Experiment gives Au5Sn (R32) a volume of 17.88 Å³/atom (diffraction). With DFT-PBEsol, we obtain for Au5Sn in C2/m a cell volume per atom of 17.9 A^3/atom.
With DFT-HSE06, we obtain for magnesium methanide in Fm-3m, no. 225 ((001)-plane biaxial strain: +3%, cell clamped out of plane) a frequency of the lowest Γ-point optical mode (negative values denote imaginary frequencies) of 341.6 cm⁻¹.
When SrLi2GeS4 (I-42m) is measured, the band gap is 3.75 eV (powder, optical absorption edge). With DFT-HSE06, we obtain for SrLi<sub>2</sub>GeS<sub>4</sub> in I-42m, no. 121 a calculated band-gap energy of 3.14 eV.
Calculations on Ga2AlPSb2 in I-4m2 with PET-OMat-S (machine-learned potential) yield a ΔH<sub>f</sub> of 0.09 eV/atom.
Calculations on Os<sub>2</sub>BaO<sub>6</sub> in P-31m, no. 162 with DFT-PBEsol yield a bulk modulus B<sub>0</sub> of 98 GPa.
Experiment gives unstrained InSe (γ, R3m) a thermal conductivity of 1.74 W/(m K) (along c). With rev-vdW-DF2, we obtain for epsilon-indium(II) selenide (-1.2% biaxial strain parallel to (0001)) (remark: doubtful: two programs disagree under rev-vdW-DF2) a lattice contribution to the c-axis thermal conductivity at 300 K of 1.380 W/(m·K).
Calculations on Pt<sub>2</sub>Ta<sub>2</sub>HfS<sub>10</sub> in C2/m, no. 12 with DFT-r2SCAN yield a calculated band-gap energy of 0.00 eV.
Calculations on AgAuAlAsS4 in P1 with MACE-MPA-0+D3(BJ) (machine-learned potential) yield a cell volume per atom of 20.9 A^3/atom.
Calculations on W<sub>3</sub>Ta<sub>3</sub>N<sub>4</sub> in P4mm, no. 99 with r2SCAN+SOC yield a ΔH<sub>f</sub> of -0.74 eV/atom.
Calculations on InY<sub>2</sub> in P6<sub>3</sub>/mmc, no. 194 (uniaxial strain ∥ [1-100]: +1.2%) with r2SCAN+SOC yield a density of electronic states g(E) within roughly 0.2 eV on either side of the Fermi level of 1.272 states/eV per atom, an energy relative to the unstrained structure of 0.557 meV/atom and a stress along the uniaxial loading direction (positive for tension) of 0.533 GPa.
Calculations on Sc<sub>2</sub>GeC in R3m, no. 160 with r2SCAN-L yield a ΔH<sub>f</sub> of -0.71 eV/atom.
Calculations on C15b Ni<sub>5</sub>Zr with DFT (LDA) yield a net magnetization of 0.00 μ_B/atom.
With DFT-r2SCAN, we obtain for Pd<sub>2</sub>YLa in Pm, no. 6 a cell volume per atom of 23.9 A^3/atom.
Calculations on Ba4Se3Te in I4/mmm (+1% uniaxial strain along [110]) with DFT-PBEsol yield an energy relative to the unstrained structure of 0.494 meV/atom and a stress along the uniaxial loading direction (positive for tension) of 0.431 GPa.
With optB88-vdW, we obtain for cubic titanium trialuminide a cell volume per atom of 15.7 A^3/atom.
Calculations on InTaSeCl<sub>4</sub> in C2, no. 5 with DFT-PBEsol (remark: without LO-TO splitting) yield a highest optical phonon frequency at Γ of 356 cm⁻¹.
With DFT-r2SCAN, we obtain for zincblende beryllium monosulfide ((110)-plane biaxial strain: +2%, cell clamped out of plane) a calculated smallest direct gap of 5.974 eV.
Calculations on MgCaRb<sub>2</sub>F<sub>6</sub> in Fm-3m, no. 225 with SevenNet-l3i5+D3(BJ) (machine-learned potential) yield a frequency of the lowest Γ-point optical mode (negative values denote imaginary frequencies) of 71.21 cm⁻¹.
Calculations on HfIn<sub>2</sub>MgO<sub>6</sub> in R3, no. 146 (uniaxial strain ∥ [11-20]: -4.5%) with SevenNet-l3i5 (machine-learned potential) (remark: without LO-TO splitting) yield a highest optical phonon frequency at Γ of 651 cm⁻¹.
Calculations on tetragonal Rb2LiOCl in P4/mmm with DFT-PBEsol yield a polycrystalline shear modulus in the Voigt-Reuss-Hill approximation of 16.32 GPa, an aggregate Young's modulus Y (VRH) of 40.99 GPa, a single-crystal elastic constant C11 of 58.04 GPa, a single-crystal elastic constant C12 of 13.08 GPa and a single-crystal elastic constant C13 of 7.92 GPa.
In experiments on Ca2SiO4 (monoclinic, P21/c), the formation enthalpy is -2308 kJ/mol, or -3.417 eV/atom. Calculations on Ca2SiO4 in Fddd with MS0 yield a ΔH<sub>f</sub> of -3.23 eV/atom.
With DFT-r2SCAN, we obtain for Cu<sub>3</sub>Ni in Cmmm, no. 65 a ΔH<sub>f</sub> of 0.02 eV/atom.
With DFT-r2SCAN, we obtain for chalcopyrite magnesium silicon nitride ((001)-plane biaxial strain: +3%, cell clamped out of plane) an energy relative to the unstrained structure of 23.16 meV/atom and an average in-plane normal stress (+ tensile, − compressive) of 11.35 GPa.
With PET-MAD-S 1.6 (machine-learned potential), we obtain for AlInSc<sub>4</sub> in P-6m2, no. 187 (strained +3% in shear between [0001] and [1-100]) a frequency of the lowest Γ-point optical mode (negative values denote imaginary frequencies) of 77.02 cm⁻¹.